{"compound": "orthorhombic barium platinate", "space_group": "Cmcm, No. 63", "method": "SCAN+rVV10", "theoretical smallest direct gap [eV]": 1.192}
{"compound": "hexagonal CaAs", "space_group": "P-62m, No. 189", "system": "under uniaxial strain of -0.5% in the [0001] direction", "method": "DFT-HSE06", "theoretical smallest direct gap [eV]": 1.566}
{"compound": "Sn3P4", "space_group": "P-43m", "method": "vdW-DF3-opt2", "theoretical smallest direct gap [eV]": 0.827}
{"compound": "monoclinic Na2Pt4SeS5", "space_group": "Cm, No. 8", "method": "GW (G₀W₀@HSE06)", "theoretical smallest direct gap [eV]": 2.197}
{"compound": "triclinic HfTiMo2O10", "space_group": "P-1, No. 2", "system": "under uniaxial strain of +2.4% in the [001] direction", "method": "RS-DDH", "theoretical smallest direct gap [eV]": 4.269}
{"compound": "rhombohedral TiSnPtS6", "space_group": "R3, No. 146", "system": "(0001) biaxial strain, ε∥ = +2%, ε⊥ = 0", "method": "HSE06+D3", "theoretical smallest direct gap [eV]": 1.712, "hole mass (harmonic mean over directions) [m_e]": 1.006, "energy relative to the unstrained cell [meV/atom]": 7.555, "mean in-plane stress, positive in tension [GPa]": 3.048}
{"compound": "rutile titanium dioxide", "method": "TASK", "theoretical smallest direct gap [eV]": 2.606, "measured": "smallest direct gap 3.2 eV (rutile)"}
{"compound": "α-Ga2O3", "space_group": "R-3c", "method": "DFT-PBEsol", "theoretical smallest direct gap [eV]": 2.926, "measured": "smallest direct gap 5.3 eV (α (corundum))"}
{"compound": "BeO", "space_group": "P42/mnm", "method": "DFT-HSE06", "theoretical smallest direct gap [eV]": 9.222, "hole mass (harmonic mean over directions) [m_e]": 1.119, "measured": "BeO (P63mc): band gap 10.6 eV"}
{"compound": "trigonal Ag3AlGa2S6", "space_group": "P31c, No. 159", "system": "uniaxial [11-20] strain of +2.4%, laterally clamped", "method": "DFT-HSE06", "theoretical smallest direct gap [eV]": 2.218}
{"compound": "triclinic C7H10O5", "space_group": "P1, No. 1", "method": "evGW@r²SCAN", "theoretical smallest direct gap [eV]": 9.203}
{"compound": "orthorhombic carbon tetrafluoride", "space_group": "Cmc2_1, No. 36", "system": "at 1 GPa", "method": "PBEsol+D3", "theoretical smallest direct gap [eV]": 10.52}
{"compound": "HfPtS3Te", "space_group": "P3m1", "system": "+1.5% uniaxial strain along [0001]", "method": "r²SCAN+rVV10", "theoretical smallest direct gap [eV]": 1.174}
{"compound": "C9H6FeO8", "space_group": "P-1", "system": "at 1.5 GPa", "method": "HSE06+D3(BJ)", "theoretical smallest direct gap [eV]": 3.705}
{"compound": "monoclinic cobalt phosphoselenide", "space_group": "P2_1/c, No. 14", "system": "under biaxial strain of +2.4% in the (100) plane", "method": "HSEsol", "theoretical smallest direct gap [eV]": 1.376}
{"compound": "monoclinic magnesium metagermanate", "space_group": "P2_1/m, No. 11", "system": "at 4 GPa", "method": "DFT-r2SCAN", "theoretical smallest direct gap [eV]": 4.213, "measured": "MgGeO3 (Pbca) at ambient pressure: optical gap 5.68 eV (polycrystal, 295 K, diffuse reflectance)"}
{"compound": "tetragonal ScAgCr2O8", "space_group": "I-4m2, No. 119", "method": "DFT-HSE06", "theoretical smallest direct gap [eV]": 2.022, "hole mass (harmonic mean over directions) [m_e]": 2.580}
{"compound": "C18H12N2S2", "space_group": "P-1", "method": "r²SCAN+D3(BJ)", "theoretical smallest direct gap [eV]": 0.889}
{"compound": "trigonal Mg3Cd3S4Se2", "space_group": "P3m1, No. 156", "system": "under biaxial strain of -1.5% in the (0001) plane", "method": "M08-HX", "theoretical smallest direct gap [eV]": 4.478}
{"compound": "orthorhombic aluminum titanate", "space_group": "Pnnm, No. 58", "system": "at 5 GPa", "method": "DFT-HSE06", "theoretical smallest direct gap [eV]": 5.603}
{"compound": "triclinic C4Cl4S3", "space_group": "P-1, No. 2", "method": "optB86b-vdW", "theoretical smallest direct gap [eV]": 1.809}
{"compound": "monoclinic TlZn2I5", "space_group": "C2, No. 5", "method": "DFT-r2SCAN", "theoretical smallest direct gap [eV]": 3.458}
{"compound": "monoclinic In2Sc3AlN6", "space_group": "Pm, No. 6", "method": "WC", "theoretical smallest direct gap [eV]": 1.470}
{"compound": "trigonal CsGeSbCl6", "space_group": "P312, No. 149", "system": "in the CsGeSbBr6 lattice", "method": "evGW0@PBEsol", "theoretical smallest direct gap [eV]": 4.771}
{"compound": "triclinic C5H5NTe3", "space_group": "P-1, No. 2", "method": "DFT (LDA)", "theoretical smallest direct gap [eV]": 0.453}
{"compound": "hexagonal GeAt2", "space_group": "P6_3mc, No. 186", "method": "DFT-PBEsol", "theoretical smallest direct gap [eV]": 1.208}
{"compound": "zinc-blende ZnS", "space_group": "F-43m", "method": "DFT-HSE06", "theoretical smallest direct gap [eV]": 3.278, "energy relative to the P3m1 structure [meV/atom]": -0.59, "measured": "band gap 3.7 eV (sphalerite, 0 K)"}
{"compound": "triclinic C6H10N22O4", "space_group": "P-1, No. 2", "system": "at 3 GPa", "method": "HSE06+D3(BJ)", "theoretical smallest direct gap [eV]": 3.822}
{"compound": "monoclinic C3H9BrSn", "space_group": "P2_1/m, No. 11", "method": "HLE17", "theoretical smallest direct gap [eV]": 5.105}
{"compound": "rhombohedral KNa2YCl6", "space_group": "R3, No. 146", "system": "under biaxial strain of -3% in the (0001) plane", "method": "mBJ", "theoretical smallest direct gap [eV]": 6.447}
{"compound": "monoclinic MgSbTe2Br", "space_group": "C2/m, No. 12", "system": "in the MgSbTe2I lattice", "method": "DSH", "theoretical smallest direct gap [eV]": 1.947}
{"compound": "monoclinic C14H14I6Sn", "space_group": "Cc, No. 9", "method": "B3PW91", "theoretical smallest direct gap [eV]": 1.781}